Calculated properties

formula, space group, method, mean atomic volume [Å3/atom], lab value
monoclinic PtCa2Si, "P2_1/m, no. 11", r²SCAN, 24, -
tetragonal SnPt2Y2, "P4/mbm, no. 127", MACE-MPA-0 (machine-learned potential), 22, -
Ru5Pt4, I4/mmm, PET-OMAD-S (machine-learned potential), 14, -
monoclinic BiSb2GaSe6, "Cm, no. 8", rVV10, 28, -
monoclinic SnPbK2GeSe4, "Cm, no. 8", MACE-MPA-0 (machine-learned potential), 31, -
orthorhombic Au3Pd3V2, "Fmmm, no. 69", PBEsol, 15, -
orthorhombic TiZr2Sc6Mg6, "Fmmm, no. 69", r²SCAN, 23, -
tetragonal YSi2, -, PBEsol, 19, YSi2 (P6/mmm): volume 17.71 Å³/atom (diffraction)
rhombohedral IrCo3Ti2, "R-3m, no. 166", r²SCAN, 13, -
Ag8In, I4/mmm, SevenNet-0 (machine-learned potential), 19, -
orthorhombic Cd2OS, "Cmc2_1, no. 36", r²SCAN, 19, -
monoclinic InWO4, "C2/m, no. 12", PBEsol, 12, -
Hf4NiGe, I422, r²SCAN, 18, -
HfAg7Au, Imm2, PBEsol, 17, -
monoclinic Mn2Ti7, "C2/m, no. 12", PBEsol, 15, -
AgSbS2, P2/c, HSE06, 22, AgSbS2 (C2/c): volume 23.17 Å³/atom (diffraction)
zircon-type LuVO4, I41/amd, PBEsol, 13, "volume 12.80 Å³/atom (298 K, diffraction)"
Si2S, P21/m, BEEF-vdW, 23, -
YTeO, Cmce, SevenNet-0 (machine-learned potential), 21, -
monoclinic Zr6C2N3O, "C2/m, no. 12", PBEsol, 12, -
BSe, Fmm2, rVV10, 17, -
tetragonal GaNaTe2, "I-42d, no. 122", r²SCAN0, 33, -
Al3InSbTe3, Immm, r²SCAN, 26, -
tetragonal BiSbO4, "I4_1/a, no. 88", MACE-MPA-0+D3(BJ) (machine-learned potential), 14, "BiSbO4 (C2/c): volume 12.86 Å³/atom (293 K, diffraction)"
monoclinic Mg2BeTe2Se, "Cm, no. 8", r²SCAN+D4, 27, -
tetragonal Al2MoNb, "P4mm, no. 99", TM, 16, -
infinite-layer CuCaO2, -, PBEsol, 11, -
cubic AgCa, "Pm-3m, no. 221", PET-OMat-S (machine-learned potential), 26, AgCa (Cmcm): volume 27.22 Å³/atom (diffraction)
hexagonal Ga4In3Ge2, "P-62m, no. 189", r²SCAN, 21, -
monoclinic ZrHf5CO2, "Cm, no. 8", PBEsol, 15, -
trigonal Zn2BaSb2, "P-3m1, no. 164", MACE-MPA-0 (machine-learned potential), 30, -
monoclinic SnWTaHf, "Pm, no. 6", PET-OMat-S (machine-learned potential), 20, -